Task: estimate the r2SCAN meta-GGA result for BaSr2Hf3O9 (P4/mmm, no. 123).
Answer: calculated band gap E_g 4.25 eV

Task: estimate the PBE+SOC result for NbMoSSe3 (P3m1) (+0.5% biaxial strain in the (0001) plane).
Answer: calculated band gap E_g 0.00 eV

Task: estimate the DFT (PBEsol) result for ordered In0.5Ga0.5Sb (F-43m, no. 216).
Answer: E_f -0.09 eV/atom

Q: What does PET-MAD-S 1.6 (machine-learned potential) give for Nb3WNi4Si4 (Pm, no. 6) (-2.4% biaxial strain parallel to (001))?
A: The elastic strain energy is 17.72 meV per atom and the avg. in-plane stress (+ = tension) is -9.288 GPa.

Task: estimate the PET-MAD-S 1.6+D3(BJ) (machine-learned potential) result for PbSrF2I2 (R-3m, no. 166).
Answer: E_f -2.47 eV/atom

Task: estimate the r2SCAN meta-GGA result for a 2D sheet of ordered InTe0.5Se0.5 (in-plane ε_xx = ε_yy = +2.25%).
Answer: min. optical phonon freq. at Γ (imag. as negative) 35.23 cm⁻¹

Task: estimate the DFT (PBE) result for GaAl2N3 (P-3m1, no. 164) (+1.2% biaxial strain parallel to (0001)).
Answer: volume per atom 9.1 Å3/atom

Q: What does PET-OMat-S (machine-learned potential) give for K4ZnP2 (R-3m, no. 166)?
A: The E_f is -0.42 eV/atom.

Q: What does HSE06 hybrid DFT give for PbSrHfTiO6 (Pmm2, no. 25)?
A: The calculated minimum direct energy gap is 4.471 eV.

When unstrained CdS (hexagonal, P63mc) is measured, the bulk modulus is 59 GPa (polycrystal, 293 K).
Task: estimate the DFT (PBE) result for CdS (P6_3mc, no. 186) (in the unit cell of CdSe).
Answer: compression modulus 27 GPa

Q: What does HSE06@PBE give for ordered Ge0.5Sn0.5O (P4mm, no. 99)?
A: The calculated band gap E_g is 1.00 eV.

Q: What does DFT (PBEsol) give for Ta4Nb3C7 (R3m, no. 160) (-2% biaxial strain parallel to (0001))?
A: The volume per atom is 10.7 Å3/atom.

Q: What does SCAN give for Ga3AlP3Sb (P3m1, no. 156)?
A: The volume per atom is 22.4 Å3/atom.

Task: estimate the revPBE+D3 result for Cd3HgSTe3 (Imm2, no. 44).
Answer: volume per atom 31.8 Å3/atom

Q: What does DFT (PBE) give for anyuiite (Pb2Au)?
A: The electronic DOS in a window of about ±0.2 eV centered on the Fermi energy is 0.361 states/eV per atom.

Task: estimate the DFT (PBEsol) result for IrCo2 (P-3m1, no. 164) (+2.4% strain applied along the [0001] axis) (remark: not the ground state).
Answer: volume per atom 12.1 Å3/atom

Task: estimate the PET-OMat-S (machine-learned potential) result for Ga3Al3N5P (P3m1).
Answer: volume per atom 12.4 Å3/atom

Q: What does DFT-LDA give for NdZnSbO (P4/nmm) (+1.5% biaxial strain in the (001) plane, other dimensions held)?
A: The electronic DOS in a window of about ±0.2 eV centered on the Fermi energy is 2.652 states/eV per atom, the spin polarisation of the electronic states near the Fermi level is 95.59 %, the highest spin moment of any atom is 2.966 μB, the elastic strain energy is 4.204 meV per atom and the avg. in-plane stress (+ = tension) is 2.532 GPa.

Q: What does DFT (PBEsol) give for a 2D sheet of MoVS4 (+1% in-plane uniaxial strain perpendicular to the shortest lattice vector)?
A: The in-plane transverse strain is -0.225 %.

Task: estimate the PBE+D4 result for Cu2BiSbS4 (P2_1/m, no. 11).
Answer: E_f -0.35 eV/atom

Task: estimate the PET-OMat-S (machine-learned potential) result for Ta2Nb3TiC6 (Pm, no. 6).
Answer: compression modulus 292 GPa

Q: What does WC give for PtNiSi2 (Pmc2_1, no. 26) (-1% strain applied along the [010] axis)?
A: The density of states at the Fermi energy is 0.235 states/eV per atom.

Task: estimate the rigid-ion Morse (force field) result for Ba2SrO3 (P-3m1, no. 164).
Answer: compression modulus 63 GPa

Task: estimate the MACE-MPA-0 (machine-learned potential) result for HfTiSnSiO8 (Pmmm, no. 47).
Answer: volume per atom 11.1 Å3/atom

Task: estimate the DFT (PBEsol) result for InGa2N3 (Imm2, no. 44).
Answer: E_f -0.36 eV/atom

Q: What does r2SCAN meta-GGA give for a 2D sheet of InS?
A: The VBM depth below vacuum is 6.62 eV.

As measured, SiC (F-43m) has a bulk modulus of 225 GPa (zinc blende (3C, beta), quoted earlier experiment).
Task: estimate the PBE+D3 result for 3C-SiC.
Answer: compression modulus 219 GPa

As measured, unstrained LiFe6Ge4 (R-3m) has a volume of 13.13 Å³/atom (diffraction).
Q: What does DFT (PBEsol) give for LiFe6Ge4 (R-3m, no. 166) (+1.5% biaxial strain parallel to (0001))?
A: The volume per atom is 12.6 Å3/atom.

Task: estimate the DFT (PBE) result for Be3CdS2Se2 (R3m, no. 160) (remark: doubtful: it includes the strain energy of another functional's geometry).
Answer: E_f -0.67 eV/atom

Q: What does RPBE give for ordered Zr0.5Hf0.5O2 (P-4m2, no. 115) ((001) biaxial strain, ε_∥ = +2%, ε_⊥ = 0)?
A: The calculated minimum direct energy gap is 4.109 eV.

Task: estimate the DFT (PBE) result for ordered Mg0.25Zn0.75O (P3m1, no. 156) ((0001) biaxial strain, ε_∥ = +1%, ε_⊥ = 0).
Answer: elastic strain energy 2.157 meV per atom and avg. in-plane stress (+ = tension) 2.796 GPa

Task: estimate the r2SCAN+rVV10 result for Sc2InGaS6 (Cm) (-1% biaxial strain in the (001) plane) (remark: doubtful).
Answer: electron effective mass m* 0.56 m_e